We ran DFT (PBEsol) on orthorhombic Cr1 Mo1 Ni12 Pt2 (space group #65) and found that its V/N is 11.3 A^3/atom. We ran MACE-MPA-0 (machine-learned potential) on NiAs-type baria (space group #194) and found that its V/N is 21.6 A^3/atom. When monoclinic Fe4 Mn1 Ni2 Pt1 (space group #8) is calculated with DFT (PBEsol), the V/N is 11.9 A^3/atom. We ran hybrid DFT (HSE06) on tetragonal Ag1 Cu2 Y3 (space group #123) and found that its V/N is 22.3 A^3/atom. We ran DFT (r2SCAN) on tetragonal Co1 Fe1 Ni8 (space group #83) and found that its V/N is 10.7 A^3/atom. When hexagonal Ru1 Se2 Zr6 (space group #189) is calculated with DFT-LDA, the V/N is 19.0 A^3/atom. When rhombohedral Ca1 Ga2 O7 P2 (space group #155) is calculated with hybrid DFT (HSE06), the V/N is 14.8 A^3/atom. We ran SevenNet-l3i5 (machine-learned potential) on trigonal Al2 O1 Ti6 (space group #164) and found that its V/N is 15.2 A^3/atom. In experiments on SrTiO3 (Pm-3m), the volume is 11.85 Å³/atom (diffraction). When cubic perovskite strontium titanium trioxide is calculated with DFT-LDA, the V/N is 11.5 A^3/atom. We ran hybrid DFT (HSE06) on monoclinic Ba5 O2 Sb2 (space group #12) and found that its V/N is 34.2 A^3/atom. When WPO4F (space group C2/c) is calculated with PET-OMat-S (machine-learned potential), the V/N is 14.3 A^3/atom. We ran DFT (r2SCAN) on Pt2AuCu2Pd3 (space group C2/m) and found that its V/N is 14.6 A^3/atom. We ran MACE-MPA-0 (machine-learned potential) on Zr3Co3Zn2Hg (space group Amm2) and found that its V/N is 16.3 A^3/atom. We ran MACE-MPA-0 (machine-learned potential) on hexagonal Ce1 Ni1 Zn1 (space group #189) and found that its V/N is 18.5 A^3/atom. We ran PET-OMAD-S (machine-learned potential) on trigonal Ga1 N2 Y1 (space group #156) and found that its V/N is 14.6 A^3/atom. When tetragonal Ir1 Nb3 Pt2 (space group #123) is calculated with PET-OMAD-S (machine-learned potential), the V/N is 15.7 A^3/atom. We ran DFT (PBEsol) on rhombohedral Mo1 Ta3 W3 (space group #160) and found that its V/N is 16.3 A^3/atom. When tetragonal ordered MnFe2Mg0.5Zn0.5N (space group #139) is calculated with HSEsol, the V/N is 11.7 A^3/atom. When tetragonal In2 La4 O1 (space group #139) is calculated with SevenNet-0 (machine-learned potential), the V/N is 30.3 A^3/atom. We ran DFT (PBEsol) on trigonal ordered Ga0.25Al0.75P0.5As0.5 (space group #156) and found that its V/N is 21.6 A^3/atom. We ran hybrid DFT (HSE06) on monoclinic Ca1 La2 O6 Zr1 (space group #14) and found that its V/N is 14.5 A^3/atom. When monoclinic In2 La2 O8 Rb1 Tl3 (space group #12) is calculated with DFT (r2SCAN), the V/N is 17.5 A^3/atom. When trigonal C2 Ga2 Mn1 Mo3 (space group #156) is calculated with PET-OMat-S (machine-learned potential), the V/N is 12.9 A^3/atom. We ran r²SCAN+SOC on HfTiZr8In2 (space group C2/m) and found that its V/N is 22.2 A^3/atom.